Simulation summary

SrMgO2 [P3121] | DFT (PBEsol) | volume 15.2 Å3/atom
W3Mo2Ni [#38] | r2SCAN+rVV10 | volume 14.9 Å3/atom
CuZnBi [#63] | vdW-DF2 | volume 23.7 Å3/atom
MgMnAu2 [#225] | r2SCAN meta-GGA | volume 16.9 Å3/atom
Zr3Ir [#223] | BEEF-vdW | volume 20.0 Å3/atom [measured: Zr3Ir (I-42m): volume = 20.59 Å³/atom (diffraction)]
UMoC2 [#62] | PET-OMat-S (machine-learned potential) | volume 12.5 Å3/atom [measured: volume = 12.54 Å³/atom (diffraction)]
IrCoGa2 [#123] | PET-OMat-S (machine-learned potential) | volume 13.1 Å3/atom
YbNi2Si2 [#139] | r2SCAN meta-GGA | volume 14.7 Å3/atom
erbium disilicate [#12] | r2SCAN meta-GGA (remark: doubtful: the cell isn't fully relaxed) | volume 12.9 Å3/atom [measured: Er2Si2O7 (P21/c): volume = 12.69 Å³/atom (diffraction)]
HfNb2VN4 [#156] | DFT (PBEsol) | volume 10.2 Å3/atom
In2Al3P2As3 [#5] | r2SCAN meta-GGA | volume 23.8 Å3/atom
MgP2 [#33] | HSE06 hybrid DFT | volume 23.0 Å3/atom